{"compound": "MgSnBi2", "space_group": "I-42d", "system": "(110) surface, 9.5 Å film", "method": "r2SCAN", "electron affinity (EA) [eV]": 4.20}
{"compound": "La2InGaO6", "space_group": "P21/c", "method": "HSE06", "calculated bandgap [eV]": 4.93}
{"compound": "cubic As1 Br6 Fr2 Na1", "space_group": "Fm-3m, no. 225", "system": "As-site P (P_As), site fraction 1/4", "method": "OFR2", "calculated max. energy gap near EF [eV]": 2.304, "calculated gap between the highest occupied and lowest unoccupied levels [eV]": 2.304}
{"compound": "InGa5N5Sb", "space_group": "P3m1", "system": "neutral F interstitial, 36-atom cell", "method": "PBEsol", "density of states within about 0.4 eV of the Fermi energy [states/eV per atom]": 0.088}
{"compound": "zirconium nitride chloride (ZrNCl)", "system": "N-site C (C_N) in a sheet, site fraction 1/8", "method": "r²SCAN+rVV10", "remark": "doubtful: the moment doesn't fit the electron count, so bands are partly filled on this k-mesh", "total spin moment per cell [μB]": 0.556, "largest local spin magnetic moment μ_spin [μB]": 0.211}
{"compound": "wolframite-type magnesium molybdate", "space_group": "P2/c, no. 13", "system": "Mo-site Pb (Pb_Mo), site fraction 1/4", "method": "GW (G0W0 from r²SCAN)", "calculated max. energy gap near EF [eV]": 2.061, "calculated gap between the highest occupied and lowest unoccupied levels [eV]": 1.450, "experimental value": "undoped MgMoO4 (C2/m): band gap 4.97 eV (single crystal, optical absorption edge)"}
{"compound": "rhombohedral B2 La1 O6 Sc1", "space_group": "R-3, no. 148", "system": "La-site Ba (Ba_La), site fraction 1/4", "method": "r2SCAN", "lattice constant a [Å]": 5.014, "lattice parameter c [Å]": 16.65, "average of the 6 shortest interatomic distances from the doping site [Å]": 2.644, "relative change in volume per atom [%]": 2.267}
{"compound": "tetragonal As2 Ga4 N1 P1", "space_group": "P-4m2, no. 115", "system": "neutral As-on-P antisite (As_P), 32-atom supercell, referenced to the pure elements", "method": "HSE06", "defect formation enthalpy ΔHf [eV]": 0.22}
{"compound": "(010) monoclinic Ca1 In2 Ni2 surface", "space_group": "C2/m, no. 12", "system": "film 7.9 angstroms in thickness", "method": "HSE12s", "remark": "doubtful: it includes the strain energy of another functional's geometry", "surface energy per unit area [J/m2]": 1.00}
{"compound": "monoclinic Au4 Sc1", "space_group": "C2/m, no. 12", "system": "neutral vacant Au site (Va_Au), supercell of 30 atoms", "method": "r²SCAN+rVV10", "remark": "doubtful: the average over energy may be far from the value at the Fermi level itself, and can even change the other way", "density of states within about 0.4 eV of the Fermi energy [states/eV per atom]": 0.305}
{"compound": "hexagonal Ba1 Si1 Zn1", "space_group": "P63/mmc, no. 194", "method": "HISS", "density of states within about 0.4 eV of the Fermi energy [states/eV per atom]": 0.144}
{"compound": "(100) tetragonal Ag1 Al1 Hg2 Se4 surface", "space_group": "I-42m, no. 121", "system": "film 6.0 angstroms in thickness", "method": "r2SCAN", "electron affinity (EA) [eV]": 4.08}